Calculated properties

We ran HSEsol on MgZr2Pt9 (space group P4/mmm) (+1% biaxial strain in the (110) plane) and found that its density of states within about 0.4 eV of the Fermi level is 0.423 states/eV per atom, its energy relative to the unstrained cell is 4.191 meV/atom and its mean in-plane stress, positive in tension is 4.285 GPa.
When orthorhombic CBrN (space group Pmmn, No. 59) (at a pressure of 1.5 GPa) is calculated with TASK, the hole mass (harmonic mean over directions) is 1.658 m_e.
When trigonal Zr2HfS2Se4 (space group P3m1, No. 156) (ε_biax = -0.75% in the (0001) plane) is calculated with LDA (VWN) (remark: doubtful: the gap is so narrow that the bands may be crossed or inverted), the calculated band gap is 0.11 eV.
When NbF4 (space group I4/mmm) (+3% biaxial strain in the (001) plane) is calculated with DFT-r2SCAN (remark: doubtful: the average over energy may be far from the value at the Fermi level itself, and can even change the other way), the density of states within about 0.2 eV of the Fermi level is 0.358 states/eV per atom.
We ran MS1 on orthorhombic molybdenum diphosphide (space group Cmc21, No. 36) and found that its density of states within about 0.2 eV of the Fermi level is 0.158 states/eV per atom and its energy relative to the C2/m structure is -42.09 meV/atom.
We ran HSEsol on orthorhombic HfZr2VS8 (space group C222, No. 21) and found that its net moment is 0.08 μB/atom.
We ran rVV10 on triclinic C16H22O8 (space group P-1, No. 2) (at a pressure of 2 GPa) (remark: doubtful: two programs disagree under rVV10) and found that its hole mass (harmonic mean over directions) is 2.147 m_e.
When trigonal CsGeO6Cl (space group P312, No. 149) is calculated with DFT-PBEsol, the volume is 14.6 Å³/atom.
When rutile-type tungsten dioxide is calculated with SCAN, the volume is 10.9 Å³/atom. Experiment gives WO2 (P21/c) a volume of 11.09 Å³/atom (diffraction).
We ran DFT-PBEsol on V4Mn4Co (space group I4/mmm) and found that its volume is 11.4 Å³/atom.
When orthorhombic Co6Sn5Al (space group Cmmm, No. 65) (ε_biax = +2.4% in the (010) plane) is calculated with DFT-r2SCAN, the density of states within about 0.4 eV of the Fermi level is 0.248 states/eV per atom, the spin polarisation near the Fermi level is 16.53 %, the largest spin moment on one atom is 1.041 μB, the energy relative to the unstrained cell is 7.822 meV/atom and the mean in-plane stress, positive in tension is 3.325 GPa.
When alpha-rhombohedral boron (ε_biax = +2.4% in the (11-20) plane) is calculated with DFT-r2SCAN, the volume is 7.5 Å³/atom. When unstrained B (R-3m) is measured, the volume is 7.32 Å³/atom (diffraction).
When Na6Si2O7 (space group P2/c) is calculated with SevenNet-0 (machine-learned potential), the energy of formation is -2.19 eV/atom. Measurements on Na6Si2O7 (phase not stated) find a formation enthalpy of -3632 kJ/mol (298 K).
We ran revTPSS on rhombohedral Sn2Si7C (space group R3m, No. 160) and found that its density of states within about 0.2 eV of the Fermi level is 0.113 states/eV per atom.
We ran rVV10 on monoclinic ZrPtS4 (space group P2/m, No. 10) (+1% axial strain in the [001] direction) and found that its energy relative to the unstrained cell is 0.527 meV/atom and its uniaxial stress, positive in tension is 0.799 GPa.
When GdRhP (space group I41md) is calculated with DFT-r2SCAN, the calculated band gap is 0.00 eV.
When MgZnMo2O8 (space group P2) is calculated with DFT-r2SCAN, the calculated smallest direct gap is 2.740 eV.
When C7BrF4N (space group Pna21) is calculated with rVV10, the mean electron mass is 2.84 m_e.
We ran DFT (LDA) on tetragonal Sc4RuCo (space group P4/mmm, No. 123) (ε_biax = +1.5% in the (001) plane) and found that its calculated band gap is 0.00 eV.
When PbGeAs2 (space group P-4m2) is calculated with vdW-DF (remark: doubtful: it relaxed to a cell whose proportions differ from the given one's by over 8%), the density of states within about 0.2 eV of the Fermi level is 0.604 states/eV per atom, the mean Fermi velocity is 4.313 10⁵ m/s, the elastic constant C11 is 35.88 GPa, the elastic constant C12 is 27.97 GPa, the elastic constant C13 is 34.94 GPa and the elastic constant C33 is 57.18 GPa.
We ran DFT-r2SCAN on tetragonal KNaPo (space group P4/nmm, No. 129) (remark: doubtful) and found that its hole mass (harmonic mean over directions) is 0.598 m_e.
When tetragonal RuCu4Ag4 (space group I4/mmm, No. 139) is calculated with DFT-r2SCAN, the density of states within about 0.2 eV of the Fermi level is 0.435 states/eV per atom, the spin polarisation near the Fermi level is -37.26 % and the largest spin moment on one atom is 1.500 μB.
We ran MACE-MPA-0 (machine-learned potential) on tetragonal Fe7Pb (space group I4/mmm, No. 139) and found that its elastic constant C44 is 89.22 GPa, its Poisson's ratio (Hill average) is 0.331, its longitudinal speed of sound in a polycrystal is 4.952 km/s, its transverse speed of sound in a polycrystal is 2.489 km/s and its elastic Debye temperature is 351.1 K.
We ran DFT-HSE06 on orthorhombic Pb3ZrTiRuO9 (space group Amm2, No. 38) and found that its density of states within about 0.4 eV of the Fermi level is 0.060 states/eV per atom, its spin polarisation near the Fermi level is -99.98 % and its largest spin moment on one atom is 1.243 μB.
We ran DFT-PBEsol on Pb4STe3 (space group R-3m) (+1.5% biaxial strain in the (0001) plane) and found that its mean electron mass is 0.28 m_e.
When MnSe (space group P63/mmc) is calculated with DFT-PBEsol (remark: not the ground state), the energy of formation is -0.28 eV/atom. When MnSe (Fm-3m) is measured, the formation enthalpy is -178 kJ/mol.
When tetragonal W4MoGe3 (space group I4/mcm, No. 140) is calculated with PET-MAD-S 1.6 (machine-learned potential), the energy of formation is 0.16 eV/atom.
We ran DFT-HSE06 on rhombohedral KNaSrCaI6 (space group R3, No. 146) (-2% axial strain in the [11-20] direction) and found that its calculated band gap is 5.24 eV.
When Cu3AsSe4 (space group P-43m) (-1% uniaxial strain along [001]) is calculated with DFT-r2SCAN, the calculated band gap is 0.00 eV. When unstrained Cu3AsSe4 (I-42m) is measured, the band gap is 0.88 eV (298 K).
When Pd2AuTe6 (space group P-31m) (-1.2% biaxial strain in the (0001) plane) is calculated with PET-OMAD-S (machine-learned potential), the volume is 24.1 Å³/atom.
When trigonal InGa5P2As4 (space group P3m1, No. 156) is calculated with N12, the energy of formation is -0.30 eV/atom.
When C15 PuAl2 is calculated with DFT (LDA) (remark: not the ground state; doubtful: the average over energy may be far from the value at the Fermi level itself, and can even change the other way), the density of states within about 0.2 eV of the Fermi level is 1.962 states/eV per atom.